First-principles data

* Ge2RhSi3Zr3 (No. 189): PET-MAD-S 1.6 (machine-learned potential) (remark: without LO-TO splitting) highest zone-center phonon 287 cm⁻¹
* NaSSeY (No. 160): r²SCAN electron effective mass 0.54 electron masses
* ordered Ga0.25Al0.75N (No. 215), at 20 GPa: PBEsol volume 10 Å³ per atom
* Pb6CdTe7 (I4/mmm): MACE-MPA-0 (machine-learned potential) bulk modulus 38 GPa
* ordered Cs1.25K0.75S0.5Se0.5 (No. 8): PET-OMAD-S (machine-learned potential) transverse speed of sound in a polycrystal 1.256 km/s, elastic Debye temperature 121.5 K
* Sn5Ge4Pb3 (P3m1): r²SCAN calculated band gap 0.0 eV
* D1a Ni4W, -1.2% uniaxial strain along [110]: PBEsol volume 11 Å³ per atom; vs experiment: unstrained Ni4W (I4/m): volume = 11.67 Å³/atom (diffraction)
* CoGaGeRu (No. 216): AM05 volume 13 Å³ per atom
* SrPbCd2O2S2 (P3m1): HSE06 calculated band gap 2.8 eV
* CaMg2SSe2 (No. 44): r²SCAN formation energy -1.8 eV per atom
* ordered HgTe0.25Se0.75 (No. 6): r²SCAN+D3(BJ) formation energy -0.2 eV per atom
* ordered In0.75Ga0.25Bi (No. 215): PET-MAD-S 1.6 (machine-learned potential) formation energy -0.1 eV per atom
* Mg3Co2Cu (Cmmm): PET-OMat-S (machine-learned potential) formation energy 0.1 eV per atom
* MgTe (F-43m): PBEsol on HSE06 bands + spin-orbit coupling (remark: doubtful) electron mobility at 300 K (mean over directions) 437.0 cm²/(V s), electron mobility at 300 K (along the stress) 437.0 cm²/(V s), electron mobility at 300 K (across the stress, on average) 437.0 cm²/(V s), hole mobility at 300 K (mean over directions) 30.88 cm²/(V s), hole mobility at 300 K (along the stress) 30.88 cm²/(V s), hole mobility at 300 K (across the stress, on average) 30.88 cm²/(V s)
* ordered K0.5Na0.5ZnAs (No. 164): r²SCAN electron effective mass 0.09 electron masses
* CuIr2Y2 (No. 71): r²SCAN volume 20 Å³ per atom
* La2YGe (P4/mmm): HSE12+SOC volume 28 Å³ per atom
* GeSc2Te4 (No. 166): rVV10 formation energy -0.8 eV per atom
* antiperovskite CCo3Mg: r²SCAN (remark: doubtful: the cell isn't fully relaxed) lowest optical phonon at the zone centre (negative if imaginary) 152.6 cm⁻¹
* Y2IrPdC (P4/mmm): HSE06 lowest optical phonon at the zone centre (negative if imaginary) 27.53 cm⁻¹
* GaAlPN (P3m1): PET-OMat-S (machine-learned potential) volume 16 Å³ per atom
* BrH2I3In2 (No. 42): rSCAN (remark: doubtful: it includes the strain energy of another functional's geometry) formation energy -0.4 eV per atom
* CaGeHgSr (No. 119): MACE-MPA-0 (machine-learned potential) volume 28 Å³ per atom
* 2H-tantalum disulfide, -1.5% uniaxial strain along [11-20]: rVV10 lowest optical phonon at the zone centre (negative if imaginary) 24.56 cm⁻¹
* ordered BeZn1.5Cd0.5Te3 (No. 1): HISS calculated band gap 3.1 eV
* t-hafnia, +2.4% biaxial strain in the (100) plane: r²SCAN volume 11 Å³ per atom; vs experiment: unstrained HfO2 (P21/c): volume = 11.53 Å³/atom (diffraction)
* HfNiZn2 (F-43m): LDA bulk modulus 159 GPa
* Al2BGa2P5 (No. 160): r²SCAN volume 19 Å³ per atom
* Pd3Ta2Zn6Zr (No. 44): PBEsol lowest optical phonon at the zone centre (negative if imaginary) 32.70 cm⁻¹
* IrNbTa2 (No. 40): PBEsol (remark: without LO-TO splitting) highest zone-center phonon 296 cm⁻¹
* ordered Cd0.75Hg0.25S (No. 215): PBEsol volume 25 Å³ per atom
* La2O2Se (lanthanum oxyselenide) (No. 164), at 1 GPa: r²SCAN lowest optical phonon at the zone centre (negative if imaginary) 103.7 cm⁻¹, mean lattice thermal conductivity at 300 K 11.22 W/(m K), lattice thermal conductivity across the c axis at 300 K 11.94 W/(m K), lattice thermal conductivity along the c axis at 300 K 9.789 W/(m K), mean lattice thermal conductivity at 300 K with a single isotope of each element 11.47 W/(m K)